formula; space group; system; functional; remark; result; measured
cubic GaPdTiLi; F-43m, No. 216; -; PBEsol; -; "minimum optical phonon frequency ω_min at the Γ point (imaginary modes negative) 186.6 cm^-1; ⟨ε∞⟩ 23.05; polarization-averaged long-wavelength refractive index 4.801; optical birefringence (extraordinary minus ordinary) 0.000"; -
rhombohedral ordered Mg0.5Cd0.5O; R3m, No. 160; -; mBJ; doubtful; hole conductivity effective mass (directional harmonic mean) 1.345 m_0; -
Co2NiSi3P6; C2; at 8 GPa; LDA; -; cell volume per atom 15 Å3/atom; -
rutile ruthenium oxide; -; shear strain of +1.12% between the [100] and [001] directions; PET-OMat-S (machine-learned potential); -; "strain energy 0.486 meV per atom; shearing stress (τ) 1.299 GPa"; -
Y2AgSn; P4/mmm; -; PBEsol; -; minimum optical phonon frequency ω_min at the Γ point (imaginary modes negative) 34.95 cm^-1; -
CdO; R3m; -; optB86b-vdW; -; cell volume per atom 17 Å3/atom; CdO (Fm-3m): volume 12.95 Å³/atom (diffraction)
trigonal Mg3Pd2; P-3m1, No. 164; -; HISS; -; minimum optical phonon frequency ω_min at the Γ point (imaginary modes negative) 110.7 cm^-1; -
Na; Im-3m; -2.25% biaxial strain in the (111) plane; vdW-DF3-opt1; -; calculated bandgap 0.0 eV; unstrained Na (bcc, Im-3m): band gap 0 eV (a metal, no gap)
trigonal ordered Cd0.5Zn0.5S; P3m1, No. 156; -; PBEsol; -; calculated bandgap 1.2 eV; -
monoclinic Zn3CdSe3Te; Cm, No. 8; -; r2SCAN; -; calculated bandgap 0.8 eV; -
orthorhombic InCd2AgSe2S2; Fmm2, No. 42; -; PBEsol; -; bulk modulus 57 GPa; -
β-tellurium(VI) oxide; -; (0001) plane strained biaxially by -1%; r2SCAN; -; "strain energy 1.406 meV per atom; average of the two in-plane principal stresses (tension taken as positive) -1.619 GPa"; -
Ag2PdPt5; Amm2; -; AM05; -; calculated bandgap 0.0 eV; -
monoclinic vanadium(II) sulfide; Cm, No. 8; -; HSE12s; doubtful: a missing or small moment may come from starting with too little spin, or none; calculated bandgap 0.0 eV; -
Sr4PbS5; I4/m; -; PBEsol; -; "hole conductivity effective mass (directional harmonic mean) 0.409 m_0; arithmetic mean of the Voigt and Reuss shear moduli 32.76 GPa; modulus of elasticity (Hill average) 81.92 GPa; elastic constant C11 115.4 GPa; elastic constant C12 29.59 GPa"; -
monoclinic AlAg2Co3; C2/m, No. 12; -; PBEsol; without LO-TO splitting; highest Γ-point phonon frequency 304 cm^-1; -
Ag2Cu3Ge; R-3m; -; PET-OMat-S (machine-learned potential); -; bulk modulus 105 GPa; -
CdAlSbSe; R3m; -; r2SCAN; -; bulk modulus 53 GPa; -
tetragonal Cu3Ag5; P4/mmm, No. 123; -; PET-OMat-S (machine-learned potential); without LO-TO splitting; highest Γ-point phonon frequency 210 cm^-1; -
monoclinic SnK2BaS2Se2; C2, No. 5; -; HSE06; -; calculated bandgap 3.0 eV; -
tetragonal CoMoNb2; P4/mmm, No. 123; -; r2SCAN+rVV10; -; "density of electronic states g(E) within roughly 0.2 eV on either side of the Fermi level 0.583 states/eV per atom; mean carrier speed at the Fermi energy 3.904 10⁵ m/s; near-EF spin polarization 51.30 %; maximum local spin moment 1.599 Bohr magnetons"; -
In2Ga4PSb5; P3m1; on the lattice of In2Ga4PAs5; PBEsol; -; minimum optical phonon frequency ω_min at the Γ point (imaginary modes negative) -29.79 cm^-1; -
hexagonal ZnLuIn; P-62m, No. 189; same cell size and shape as MgLuZn; PBEsol; -; "mean nearest-neighbor separation 2.820 Å; average of the 12 shortest interatomic distances from the In site 3.090 Å"; -
cubic magnesium dioxide; -; (001) plane strained biaxially by -3%; PBEsol; -; cell volume per atom 9 Å3/atom; -